DFT results

SevenNet-0 (machine-learned potential) gives orthorhombic hafnium germanate [Cmmm] a volume of 11.2 Å³/atom. As measured, HfGeO4 (I41/a) has a volume of 10.34 Å³/atom (diffraction).
PET-OMat-S (machine-learned potential) gives monoclinic CoPd2Ni [P2/m] a volume of 13.3 Å³/atom.
PBE gives rhombohedral CrAl5 [R-3c] a volume of 14.8 Å³/atom.
PBEsol predicts that rhombohedral Sc2Y2AlN5 [R3m] (at a pressure of 15 GPa) has a volume of 11.1 Å³/atom.